DFT results

## orthorhombic ordered MgAl$_{2.5}$In$_{0.5}$ (C222, #21)
PET-OMat-S (machine-learned potential) results
θ$_D$^el: 332.4 K

## trigonal ordered Hf$_{0.6}$Zr$_{0.4}$S$_{1.2}$Se$_{0.8}$ (P3m1, #156), at 1 GPa
rVV10 results
cell volume per atom: 23 Å3/atom

## monoclinic Ca$_2$CdIBr$_5$ (Cm, #8)
r2SCAN+D4 results
calculated minimum direct band gap: 3.385 eV

## SrGa4O7 (C2/c)
CHGNet 0.3.0 (machine-learned potential) results
cell volume per atom: 15 Å3/atom
experiment: volume = 14.11 Å³/atom (diffraction)

## Sc2AlF9 (P-3m1), -1.6% biaxial strain in the (0001) plane
PET-MAD-S 1.6 (machine-learned potential) results
cell volume per atom: 15 Å3/atom

## PbGe5SiC (Pmm2)
PBEsol results
cell volume per atom: 21 Å3/atom

## CaCo2SiGe (I4mm)
HSE06 results
cell volume per atom: 15 Å3/atom

## monoclinic Pd$_4$AuIn (C2/m, #12), at 9 GPa
PBEsol results
near-Fermi-level density of states (DOS, window half-width ≈ 0.2 eV): 0.459 states/eV per atom

## SnSi4C5 (R3m)
LAK results
remark: doubtful: it includes the strain energy of another functional's geometry
ΔE$_f$: 0.0 eV per atom

## hexagonal TiSi$_2$C$_3$ (P6$_3$mc, #186), +3% uniaxial strain along [0001]
r2SCAN results
min. optical phonon freq. at Γ (imag. as negative): 52.14 cm-1
lattice thermal conductivity at room temperature, averaged over x, y and z: 115.0 W/m·K
κ$_{ph}$(300 K) perpendicular to the c axis: 150.5 W/m·K
κ$_{ph}$ ∥ c at room temperature: 43.91 W/m·K
average lattice thermal conductivity of the isotopically pure crystal at room temperature: 128.4 W/m·K

## orthorhombic HfMoCN (Pmn2$_1$, #31)
r2SCAN+D3(BJ) results
near-Fermi-level density of states (DOS, window half-width ≈ 0.2 eV): 0.522 states/eV per atom

## orthorhombic Pd$_5$Zn (Cmmm, #65)
HSE06 results
calculated energy gap: 0.0 eV

## La2Cu2Zn (Immm)
PET-OMat-S (machine-learned potential) results
cell volume per atom: 22 Å3/atom

## tetragonal ordered HfIn$_{0.5}$Al$_{0.5}$ (I$\bar{4}$m2, #119)
HSE06 results
calculated energy gap: 0.0 eV

## monoclinic ordered Mg$_{0.25}$Cd$_{0.75}$S$_{0.5}$Te$_{0.5}$ (Pm, #6)
LDA results
calculated minimum direct band gap: 0.408 eV

## tetragonal Mn$_2$IrGe (P4/mmm, #123)
PBEsol results
net magnetic moment μ: 1.3 Bohr magnetons per atom